Task: estimate the SevenNet-0 (machine-learned potential) result for Co2Mo5W in P-4m2.
Answer: transverse speed of sound in a polycrystal 2.554 km/s and elastic Debye temperature 349.8 K

Q: What does PET-OMAD-S (machine-learned potential) give for B3PAsSb in Cm (+1.6% uniaxial strain along [100], other dimensions held)?
A: The energy relative to the unstrained cell is 3.129 meV/atom and the uniaxial stress, positive in tension is 4.396 GPa.

Task: estimate the HSE12 result for Ca4Bi2O in I4/mmm.
Answer: calculated smallest direct gap 2.039 eV

Q: What does TM give for Cd4Hg2STe5 in P3m1 (biaxial ε∥ = +1%, (0001) plane)?
A: The energy relative to the unstrained cell is 1.162 meV/atom and the mean in-plane stress, positive in tension is 0.592 GPa.

Task: estimate the DFT (PBEsol) result for AgIn2NaS4 in I-4 (remark: doubtful).
Answer: mean electronic relative permittivity 6.166 and long-wavelength refractive index (mean over directions) 2.483

Task: estimate the N12 result for AgAsBaO4 in Cmcm.
Answer: calculated band gap 1.88 eV

Task: estimate the HSE06 hybrid DFT result for Ca4O5Sr in I4/m.
Answer: calculated smallest direct gap 5.239 eV and hole mass (harmonic mean over directions) 0.856 m_e

Task: estimate the DFT (PBEsol) result for Be2MgP2 in P-3m1.
Answer: bulk modulus 93 GPa

Task: estimate the HSE06 hybrid DFT result for Cu2ZnGeTe4 in I-42m.
Answer: volume 27.5 Å³/atom

Task: estimate the WC result for Al2CN2O2 in P63/mmc.
Answer: hole mass (harmonic mean over directions) 1.394 m_e

Q: What does PBEsol0+SOC give for Mg3Pb3Se5Te in P3m1 (fixed Mg3Cd3Se5Te cell)?
A: The calculated smallest direct gap is 1.792 eV.

Q: What does DFT (PBEsol) give for Cs2F5OSb in I4mm (remark: doubtful)?
A: The hole mass (harmonic mean over directions) is 3.223 m_e.

Task: estimate the HSE06 hybrid DFT result for Br4LiNaRb2 in P4mm.
Answer: highest zone-centre vibration of the computed cell 324.8 cm⁻¹

Task: estimate the r2SCAN meta-GGA result for AlIn2N3 in P3m1 (ε_[0001] = -1%, uniaxial).
Answer: lattice constant a 3.389 Å, lattice constant c 8.304 Å, density 6.003 g/cm³, mean distance to the nearest neighbour 2.013 Å, shortest distance from In to its first shell of neighbours 2.116 Å and longest distance from In to its first shell of neighbours 2.178 Å

Task: estimate the PET-OMat-S (machine-learned potential) result for zinc silicon nitride in R3m (at 9 GPa).
Answer: volume 10.2 Å³/atom

Q: What does DFT (PBEsol) give for beryllium telluride in Cmc21?
A: The elastic Debye temperature is 329.8 K.

Q: What does PBEsol+SOC give for L10 iron platinum in P4/mmm?
A: The net moment is 1.58 μB/atom.
As measured, it has a net moment of 1.7 μB/atom.

Q: What does r2SCAN meta-GGA give for Mg2O3Zn in I4/mmm (ε_[110] = -1.2%, uniaxial)?
A: The mean transverse strain is 0.351 %.

Task: estimate the r2SCAN meta-GGA result for spinel CdIn2O4 in Fd-3m.
Answer: density 6.925 g/cm³, mean distance to the nearest neighbour 2.188 Å, lattice constant a 9.201 Å and mean distance from In to its 6 nearest neighbours 2.186 Å
Experiment gives CdIn2O4 (Fd-3m) a density of 6.92 g/cm³ (spinel, powder) and a = 9.167 Å (spinel).

Task: estimate the r2SCAN meta-GGA result for NbZrCN in R3m.
Answer: volume 11.7 Å³/atom

Q: What does HSE06 hybrid DFT give for Ge2PbSi5 in Pmm2?
A: The transverse speed of sound in a polycrystal is 3.489 km/s and the elastic Debye temperature is 405.2 K.

Q: What does TPSS give for hcp hafnium?
A: The volume is 21.9 Å³/atom.
Measurements on it find a volume of 22.35 Å³/atom (diffraction).

Task: estimate the r2SCAN meta-GGA result for AuMo in P21/m.
Answer: mean Fermi velocity 6.208 10⁵ m/s

Task: estimate the HSE06 hybrid DFT result for Au2Se2SiTe2Zn in C2.
Answer: calculated smallest direct gap 2.062 eV